formula; space group; case; method; remark; result; lab value
LaGa2Sb; P4/mmm; -; LDA+SOC; doubtful; ⟨vF⟩ 5.842 10⁵ m/s; -
orthorhombic gold silver antimonide (Au4AgSb); #65; -; PET-MAD-S 1.6 (machine-learned potential); without LO-TO splitting; highest-frequency Γ mode without LO–TO splitting 129 cm⁻¹; -
Lu3SnC; Pm-3m; -; r2SCAN meta-GGA; -; "Poisson's ratio (Hill) 0.191; polycrystalline P-wave velocity 4.404 km s⁻¹; transverse sound velocity vt of the polycrystalline aggregate 2.722 km s⁻¹; Debye characteristic temperature from elastic data 322.5 K"; -
orthorhombic Ag5PS4Cl2; #38; -; DFT-LDA; doubtful: it includes the strain energy of another functional's geometry; ΔEf -0.35 eV atom⁻¹; -
monoclinic ordered ZnSe0.2Te0.8; #8; +1% uniaxial deformation along [001]; CHGNet 0.3.0 (machine-learned potential); -; "E_strained − E_unstrained 0.266 meV atom⁻¹; uniaxial stress σ (positive in tension) 0.308 GPa"; -
Y3Cd2Al7; R-3m; -; PET-MAD-S 1.6 (machine-learned potential); -; volume 20.3 Å3/atom; -
orthorhombic intermetallic Co2Cu7Sn3; #44; -; r2SCAN meta-GGA; -; volume 13.7 Å3/atom; -
rhombohedral barium yttrium oxide (Ba3Y4O9); #146; biaxially strained by +2.4% in the (0001) plane, cell otherwise fixed; r2SCAN meta-GGA; -; calculated smallest direct gap 3.821 eV; unstrained Ba3Y4O9 (R3): band gap 5.59 eV (powder, diffuse reflectance)